| Crystal | Space group | System | Functional | Remark | Result | expt. |
|---|---|---|---|---|---|---|
| UIr | P21/c | - | optPBE-vdW | - | magnetization M 0.7 Bohr magnetons per atom | net moment = 0.25 μB/atom |
| NaMg2AlSeS3 | Cm | - | mTASK | doubtful | hole conductivity effective mass (directional harmonic mean) 2.336 m_e | - |
| SrFeBi2O6 | R3, #146 | up-up-down spin configuration | sX-LDA | doubtful: the k-mesh, or the interpolation on it, may be too coarse | energy relative to the FM-initialized state -2.511 meV per Fe atom | - |
| AuGaS2 | I-42d, #122 | - | DFT (r2SCAN) | - | lowest optical phonon frequency at Γ (imaginary shown as negative) -46.21 cm⁻¹ | - |
| Hf2Ir3Ni4 | C2/m, #12 | at the lattice parameters of Hf2Co3Ni4 | DFT-PBEsol | - | mean nearest-neighbour (NN) spacing 2.364 Å; mean Ir-site bond distance (CN = 8) 2.405 Å | - |
| Nb4O5 | P42/nmc | - | PET-MAD-S 1.6 (machine-learned potential) | - | average volume per atom 12 Å³ per atom | volume = 11.83 Å³/atom (diffraction) |
| Mg2Zr3O8 | C2/m, #12 | - | SevenNet-l3i5 (machine-learned potential) | - | average volume per atom 13 Å³ per atom | - |
| TiNbRh6Tl4 | Cmmm, #65 | - | DFT-PBEsol | - | Debye temperature (elastic) 202.9 K | - |
| Ni3Au | P63/mmc, #194 | - | MACE-MPA-0 (machine-learned potential) | - | incompressibility 164 GPa | - |
| Ca3Hg3As2Sb | P-62m, #189 | - | WC | doubtful: it includes the strain energy of another functional's geometry | ΔH_f -0.7 eV/atom | - |
| Fe5Sn | P-3m1, #164 | biaxial ε_∥ = -4.5%, (0001) plane | PET-OMat-S (machine-learned potential) | - | average volume per atom 12 Å³ per atom | - |
| LaFe4Al8 | I4/mmm, #139 | - | DFT-PBEsol | - | magnetization M 0.4 Bohr magnetons per atom | - |
| La4Ag3Au | P4/mmm | at 1 GPa | BEEF-vdW | - | average volume per atom 28 Å³ per atom | - |
| Sr2LiAgIn4Si2 | Amm2, #38 | - | PET-OMat-S (machine-learned potential) | - | lowest optical phonon frequency at Γ (imaginary shown as negative) 54.44 cm⁻¹ | - |
| SrAgAs | I41md | - | DFT-PBEsol | - | lowest optical phonon frequency at Γ (imaginary shown as negative) 58.07 cm⁻¹ | - |
| CaLa2O4 | Cmcm | - | DFT-PBEsol | - | ΔH_f -3.2 eV/atom | - |